{"compound": "TaHfC₂", "space_group": "No. 129", "method": "PBEsol", "phonon-limited resistivity at 300 K [μΩ cm]": 24}
{"compound": "Ti2InC", "space_group": "P63/mmc", "method": "r2SCAN", "volume [Å³ per atom]": 15}
{"compound": "ordered In₀.₅Al₀.₅P", "space_group": "No. 156", "system": "-4.5% (0001) biaxial strain", "method": "B3LYP", "computed band gap [eV]": 2.2, "measured": "In0.5Al0.5P (alloy, F-43m): smallest direct gap 2.69 eV (film, 5 K)"}
{"compound": "Al₂ScN₃", "space_group": "No. 156", "method": "PBE", "formation energy [eV per atom]": -1.4}
{"compound": "Al₃Ni", "space_group": "No. 166", "method": "EAM (force field)", "remark": "doubtful: it relaxed to a cell whose proportions differ from the given one's by over 8%", "volume [Å³ per atom]": 15}
{"compound": "WNbCN", "space_group": "No. 156", "method": "PBEsol", "phonon-limited resistivity at 300 K [μΩ cm]": 23}
{"compound": "α-quartz SiO2", "space_group": "P3121", "system": "+1% biaxial strain in the (0001) plane, other dimensions held", "method": "PBE", "energy relative to the unstrained cell [meV/atom]": 0.547, "mean in-plane stress, positive in tension [GPa]": 0.812}
{"compound": "T2-Al₂MgC₂", "system": "under uniaxial strain of -1% in the [112̄0] direction", "method": "PBEsol", "electron effective mass [electron masses]": 0.36}